DFT results

Formula & Symmetry & System & Functional & Remark & Calculated band-gap energy [eV] & measured \\
\hline
LuSc3O6 & R3 & - & DD-r2SCANH & - & 7.17 & - \\
K₅AuP₂ & R-3m & - & TPSSh & - & 1.70 & - \\
ordered Hf₀.₅Zr₀.₅RuSb & P-4m2 & uniaxial strain ∥ [110]: +2.4%, transverse dimensions constant & HSEsol & - & 0.00 & - \\
IrAu3 & I4/mmm & on the lattice of IrPt3 & WC & - & 0.00 & - \\
LaLuV₂O₈ & I-4m2 & +0.5% equibiaxial strain in (001) & DD-r2SCANH & - & 5.55 & - \\
ordered CdS₀.₂₅Te₀.₇₅ & I-42m & - & HSEsol+SOC & - & 1.26 & - \\
Ag3PSe4 & Pmn21 & - & HSE06 & - & 1.31 & - \\
Ba2Sr2Ti2Te7Se & P1 & at 6 GPa & r2SCANh & - & 1.03 & - \\
KVTe3 & C2221 & - & vdW-DF-cx & - & 0.00 & - \\
CaMgTl₂Br₅Cl & P1 & - & DSH & - & 5.74 & - \\
ordered BaZn₀.₅Cd₁.₅Ge₂ & C222 & - & vdW-DF3-opt1 & - & 0.00 & - \\
MgZn₂S₃ & P3m1 & same cell size and shape as MgZn₂Se₃ & HSE06 & - & 2.87 & - \\
Ni₅Cu & P4/mmm & same cell size and shape as Ni₅Ag & BLYP & - & 0.00 & - \\
W2CrSe4Te2 & P3m1 & -2.4% uniaxial strain along [0001] & HSEsol & not the ground state; doubtful & 1.18 & - \\
beta-Sn & I4₁/amd & - & HISS & - & 0.00 & band gap = 0 eV (a metal, no gap) \\
ordered Mg₀.₅Cd₀.₅PbAs₂ & I-4 & - & HSEsol+SOC & - & 0.00 & - \\